DFT results

Experiment gives ZnCl2 (Pna21) a formation enthalpy of -415.1 kJ/mol (at 298 K). rev-vdW-DF2 gives HgI2-type zinc(II) chloride (remark: not checked against measurements; has imaginary modes) a formation enthalpy of -1.28 eV per atom.

In experiments on CuAl2 (I4/mcm), the formation enthalpy is -0.141 eV/atom (298 K). rev-vdW-DF2 gives theta-CuAl2 (I4/mcm) a formation enthalpy of -0.17 eV per atom.

When CoSi (P213) is measured, the formation enthalpy is -100 kJ/mol (298 K). RPBE on rescaled r²SCAN geometries predicts that CoSi (P213) has a formation enthalpy of -0.56 eV per atom.

Experiment gives TiB2 (P6/mmm) a formation enthalpy of -323.84 kJ/mol (AlB2 type, 298 K). r²SCAN gives titanium diboride (TiB2) (#191) a formation enthalpy of -1.12 eV per atom.

rev-vdW-DF2 gives hafnium iodide (HfI4) (#15) (remark: not checked against measurements; has imaginary modes) a formation enthalpy (from solid Hf and I₂ gas) of -1.21 eV per atom.

RPBE//rev-vdW-DF2 gives VZn3 (#221) (remark: not checked against measurements) a formation enthalpy of -0.04 eV per atom.

r²SCAN+rVV10//rev-vdW-DF2 predicts that Ta2P (#58) (remark: not checked against measurements) has a formation enthalpy (from solid Ta and black phosphorus) of -0.83 eV per atom.

r²SCAN+rVV10//rev-vdW-DF2 predicts that Cu15Si4 (I-43d) has a formation enthalpy of -0.09 eV per atom.